compound	symmetry	system	method	remark	result	measured
rhombohedral NbTaLi2O6	R3	neutral Li monovacancy (site 2 of 2), 40-atom supercell	PBEsol	-	cell spin magnetic moment 0.999 μ_B; maximum local spin moment 0.082 μ_B	-
cubic Si7C	P-43m	neutral C monovacancy, supercell of 32 atoms, under silicon-rich conditions	r2SCAN	doubtful: it includes the strain energy of another functional's geometry	formation energy E_f 3.7 eV	-
monoclinic SnTiS4	P2/m	-	MACE-MPA-0 (machine-learned potential)	doubtful: it includes the strain energy of another functional's geometry	E_f -0.8 eV/atom	-
TlI	Cmcm	sheet, 1 layer	LDA	-	valence band maximum below the vacuum level 5.2 eV	TlI (Cmcm): ionisation energy = 5.6 eV (photoelectric emission)
(100)-oriented orthorhombic WTaO4 surface	Cmmm	slab thickness = 7.0 Å	PBEsol	-	workfunction 5.0 eV	-
rhombohedral AlInO3	R3c	-	SevenNet-0 (machine-learned potential)	-	Hill-averaged shear modulus GH 81.35 GPa; E_Hill 208.9 GPa; single-crystal elastic constant C11 325.4 GPa; single-crystal elastic constant C12 140.4 GPa; single-crystal elastic constant C13 86.78 GPa; single-crystal elastic constant C33 218.6 GPa	-
cubic Na5C3N6	Im-3m	neutral N-on-C antisite defect, 28-atom supercell	PBE	-	mean outward relaxation of the nearest neighbours around the defect -0.053 Å; greatest distance moved by any host atom 0.111 Å	-
(10-10)-oriented trigonal MoTiN2 surface	P-3m1	slab thickness = 7.3 Å	PET-OMat-S (machine-learned potential)	-	E_surf 1.7 J/m²	-
(11-20)-oriented rhombohedral Al2In3P3As2 surface	R3m	slab thickness = 4.1 Å	PBEsol	-	mean nearest-neighbour distance 2.406 Å; film thickness t from the outermost nuclear positions 2.922 Å; shortest interatomic contact 2.299 Å	-
delta-GaSe	P63mc	-	r²SCAN+D3(BJ)	-	lattice parameter along the a axis 3.755 Å; c 32.06 Å; density 5.045 g/cc; mean nearest-neighbour distance 2.444 Å; average interlayer distance d 8.015 Å	a = 3.755, c = 31.99 Å (δ, single crystal, X-ray diffraction); GaSe (hexagonal, layered): density = 5.03 g/cm³
Mo2AsP	Pmn21	(100) surface, 9.9 Å film	PBE	-	mean nearest-neighbour distance 2.435 Å; film thickness t from the outermost nuclear positions 8.604 Å; shortest interatomic contact 2.322 Å	-
(111)-oriented gamma-Ni surface	-	slab thickness = 6.0 Å	SevenNet-l3i5 (machine-learned potential)	-	E_surf 1.9 J/m²	Ni (Fm-3m): mean surface energy = 2.28 J/m²
monoclinic GaAlBP3	Pm	-	SevenNet-0+D3(BJ) (machine-learned potential)	-	E_f -0.3 eV/atom	-
(001)-oriented MnP-type PtSi surface	-	slab thickness = 11.8 Å	PBE	doubtful: it includes the strain energy of another functional's geometry	E_surf 1.5 J/m²	-
β-cristobalite SiO2	I-42d	(110) surface, 7.1 Å film	revPBE+D3(BJ)	doubtful: it includes the strain energy of another functional's geometry	E_surf 1.9 J/m²	SiO2 (amorphous): mean surface energy = 0.26 J/m² (siloxane (Si-O-Si) surface)
1T-TaSe2	P-3m1	under -2.25% of biaxial strain in the (0001) plane	PBE+D3(BJ)	-	lattice parameter along the a axis 3.361 Å; c 6.226 Å	unstrained TaSe2 (P-3m1): a = 3.47, c = 6.256 Å (3 K, neutron powder diffraction)
cubic PbSnMg4O8	F-43m	-	PBE	-	isotropic aggregate VS 3.291 km/s; Debye temperature derived from elastic moduli 478.8 K	-
(11-20)-oriented rhombohedral CaBaF4 surface	R-3m	slab thickness = 6.2 Å	PET-MAD-S 1.6+D3(BJ) (machine-learned potential)	-	E_surf 0.6 J/m²	-
trigonal ZnHgS2	P3m1	-	PBEsol	-	calculated energy gap between occupied and unoccupied states 0.117 eV	-
(100)-oriented tetragonal In4AgNi surface	I422	slab thickness = 13.6 Å	PBE	-	density of states N(E) averaged over approximately EF ± 0.2 eV 0.485 states/eV per atom	-
matlockite-type BaFCl	P4/nmm	neutral Cl vacancy, 24-atom cell, from the pure elements	PBE	doubtful: it includes the strain energy of another functional's geometry	formation energy E_f 5.4 eV	-
tetragonal TiTaPN	I-4m2	-	LDA	-	E_f -1.0 eV/atom	-
zinc-blende InAs	-	-	revPBE	-	volume per atom 30 Å3/atom	volume = 27.79 Å³/atom (diffraction)
monoclinic Na2H8AsPO10	Pm	-	SevenNet-0+D3(BJ) (machine-learned potential)	-	volume per atom 10 Å3/atom	-
monoclinic NbTa3O10	Cm	-	r2SCAN	-	calculated bandgap 2.4 eV	-
(110)-oriented L10 FePt surface	P4/mmm	slab thickness = 7.6 Å	AM05	-	net spin moment 1.7 μ_B/atom	-
(110)-oriented monoclinic Al8Nb3 surface	C2/m	slab thickness = 10.6 Å	PBE	-	workfunction 4.2 eV	-
TaTiSi2	Cmmm	(100) surface, 10.7 Å film	PBE	-	workfunction 4.1 eV	-
trigonal Ga2InAsSb2	P3m1	-	PBEsol	-	volume per atom 28 Å3/atom	-
tetragonal Co3S4	I41/amd	-	r2SCAN	-	density of states N(E) averaged over approximately EF ± 0.4 eV 0.603 states/eV per atom	-
InAl2P2As	Imm2	(100) surface, 6.0 Å film	PBEsol	-	valence band maximum below the vacuum level 5.4 eV	-
VCoCu	I4mm	-	PBE	-	volume per atom 12 Å3/atom	-